Formula & Symmetry & System & Functional & Remark & Result & experimental value \\
\hline
SrBaTe2 & R3m & - & PBEsol+D3(BJ) & - & elastic constant C13 27.10 GPa; elastic constant C33 75.96 GPa; elastic constant C44 28.76 GPa; Poisson's ratio (Hill average) 0.298; longitudinal speed of sound in a polycrystal 3.451 km/s; transverse speed of sound in a polycrystal 1.852 km/s & - \\
La2YScO6 & P1 & - & r²SCAN & - & highest zone-centre vibration of the computed cell 591.3 cm⁻¹; energy of mixing from Y3ScO6 and La3ScO6 in the R-3 structure 12.39 meV/atom & - \\
Pb3Sr2BaS6 & C2/m & - & RS-DDH & - & calculated smallest direct gap 2.615 eV & - \\
SnLiKS2 & C2/m & at 4 GPa & HSE & - & volume 22.8 Å³/atom & - \\
AgRuTi4 & P4/mmm & - & PET-OMat-S (machine-learned potential) & without LO-TO splitting & top optical phonon 322 cm-1 & - \\
W3NiTiHf & R3m & - & HSE & - & energy of formation 0.07 eV/atom & - \\
ZnIrBa2O6 & Fm-3m & -1% biaxial strain parallel to (001) & GGA-PBEsol & not the ground state & volume 12.9 Å³/atom & - \\
wurtzite cadmium sulfide & P6_3mc & - & r²SCAN & - & lattice constant a 4.167 Å; lattice constant c 6.774 Å; density 4.710 g/cm³; mean distance to the nearest neighbour 2.547 Å; shortest distance from Cd to its first shell of neighbours 2.547 Å; longest distance from Cd to its first shell of neighbours 2.553 Å & a = 4.136, c = 6.713 Å (hexagonal), density = 4.84 g/cm³ (300 K) \\
MgLu3N & Pm-3m & - & GGA-PBEsol & - & calculated band gap 0.00 eV & - \\
A15 niobium-germanium & Pm-3n & [001] axis strained uniaxially by +3% & GGA-PBEsol & - & volume 16.8 Å³/atom & unstrained Nb3Ge (Pm-3n): volume = 17.25 Å³/atom (diffraction) \\
ZnLi7 & Fm-3m & - & PET-OMAD-S (machine-learned potential) & - & lowest optical phonon at the zone centre (negative if imaginary) 80.19 cm⁻¹ & - \\
SiO2 (silica) & C2/m & - & r²SCAN & - & highest zone-centre vibration of the computed cell 990.5 cm⁻¹ & - \\